Simulation summary

RhAuSe2 (space group P6_3/mmc) / SevenNet-0 (machine-learned potential) / shear modulus (Hill average) 15.10 GPa / Young's modulus (Hill average) 42.81 GPa / elastic constant C11 97.18 GPa / elastic constant C12 66.94 GPa / elastic constant C13 78.89 GPa / elastic constant C33 183.3 GPa
MoO3 (space group Cmcm), +1% uniaxial strain parallel to [010] / rev-vdW-DF2 / volume 12.8 Å³ per atom; vs expt.: unstrained MoO3 (Pnma): volume 12.69 Å³/atom (diffraction)
In4BiS3 (space group I4/mmm), at 3 GPa / r²SCAN+D3(BJ)-ATM+SOC / density of states within about 0.2 eV of the Fermi level 0.343 states/eV per atom
AlGa2N2Sb (space group P3m1) / RPA@r²SCAN / formation energy -0.47 eV per atom